Computed values

[r2SCAN] TiO2 (P6222): calculated bandgap = 3.87 eV; vs expt.: TiO2 (phase not stated): band gap = 3.0 eV (298 K)
[PBE] InAl3 (P63/mmc), (0001) surface, 7.7 Å film: calculated bandgap = 0.00 eV
[PW91] indium metal (In), (101̄1)-oriented film, about 12 Å thick, with Sn for the outermost In: calculated bandgap = 0.00 eV
[WC] BiSbSe2Te, sheet: calculated bandgap = 0.91 eV
[HSE06@PBE] Ga1 In1 Se1 Te1 (Cm, #8), nanosheet, 2 layers: calculated bandgap = 1.45 eV
[PBEsol] indium monoarsenide (InAs), (110)-oriented film, about 9 Å thick, with P for the outermost As: calculated bandgap = 0.89 eV
[r2SCAN] Sn2STe (Cm), (010) surface, 6.4 Å film: calculated bandgap = 0.21 eV
[PBE] YSc₂N₃ (yttrium scandium nitride) (I4/mmm, #139), (110) surface, 4.6 Å film: calculated bandgap = 0.37 eV
[PBEsol] zinc-blende gallium bismide(110) slab, 4.5 Å film: calculated bandgap = 0.60 eV
[vdW-DF-cx] nickel (Ni) (Fm3̄m, #225): calculated bandgap = 0.00 eV; vs expt.: band gap = 0 eV (a metal, no gap)
[HSEsol] InAlZnO4 (R3m), (11-20) surface, 6.6 Å film: calculated bandgap = 3.18 eV
[HSE06@PBE] sphalerite-type zinc telluride: calculated bandgap = 2.44 eV; vs expt.: band gap = 2.2 eV (cubic, 298 K)